With r2SCAN+U+rVV10, we obtain for MnMoBr5 (C2/m, no. 12) an atomic volume of 30.3 Å3/atom.
As measured, CsCdPO4 (P21) has a volume of 17.27 Å³/atom (100 K, diffraction). With DFT (r2SCAN), we obtain for CsCdPO4 (P-3, no. 147) an atomic volume of 18.3 Å3/atom.
Calculations on KSbO2 (C2/c) with DFT (PBE) yield an atomic volume of 20.2 Å3/atom.
Calculations on Bi2SnO2F4 (Cmcm, no. 63) with DFT (PBE) yield an atomic volume of 17.0 Å3/atom.